HSE06@PBE gives ordered ZrGe0.5Si0.5O4 [I-4] (+1.6% [100] uniaxial strain, lateral dimensions fixed) a calculated direct band gap of 6.062 eV.
GW (G0W0@PBE) predicts that cubic perovskite ZrSrO3 has a calculated direct band gap of 5.221 eV.
In experiments on Zr0.5Ti0.5O2 (alloy, Pbcn), the band gap is 3.65 eV (diffuse reflectance at room temperature). LAK gives ordered Zr0.5Ti0.5O2 [P-4m2] a calculated direct band gap of 2.982 eV.
When GaAgS2 (I-42d) is measured, the band gap is 2.67 eV (powder, UV-visible diffuse reflectance). HSE06@PBE predicts that chalcopyrite GaAgS2 has a calculated direct band gap of 2.025 eV.
DFT (PBE) gives Zn6SeS2Te3 [P31m] a calculated direct band gap of 0.318 eV.
HSE06@PBE predicts that sinoite (Si2N2O) (-2.4% [100] uniaxial strain) has a calculated direct band gap of 6.790 eV.
rev-vdW-DF2 gives AlGaBN3 [Cmcm] a calculated direct band gap of 2.351 eV.
hybrid DFT (HSE06) gives a 2D sheet of ordered Sn0.5Ge0.5Se (+1.6% in-plane uniaxial strain perpendicular to the shortest lattice vector) (remark: doubtful: the k-points may have missed a band edge, or a crossing of bands) a calculated direct band gap of 1.537 eV.
DFT (r2SCAN) gives SnPbO2 [P4mm] a calculated direct band gap of 2.174 eV.
GFN1-xTB (tight binding) gives HfGeSi4N8 [I-4] (-1.5% equibiaxial strain in (001)) a calculated direct band gap of 2.239 eV.
HSEsol predicts that a 2D sheet of TiS2 has a calculated direct band gap of 1.033 eV.
Experimentally, CuGaS0.5Se1.5 (alloy, I-42d) has an optical gap of 1.67 eV (absorption). hybrid DFT (HSE06) predicts that Cu2Ga2SSe3 [C2] has a calculated direct band gap of 1.301 eV.
PBE0 predicts that MoWTe4 [C2/m] (-1.5% uniaxial strain along [010]) has a calculated direct band gap of 1.994 eV.
PBE0@PBE predicts that Ca4NSbBr2 [I-4m2] (at p = 4 GPa) has a calculated direct band gap of 2.968 eV.
DFT (PBE) predicts that Ga5InN6 [Cm] (+2% equibiaxial strain in (001)) has a calculated direct band gap of 0.945 eV.
DFT (PBE) gives HfTiO4 [P21] a calculated direct band gap of 2.819 eV.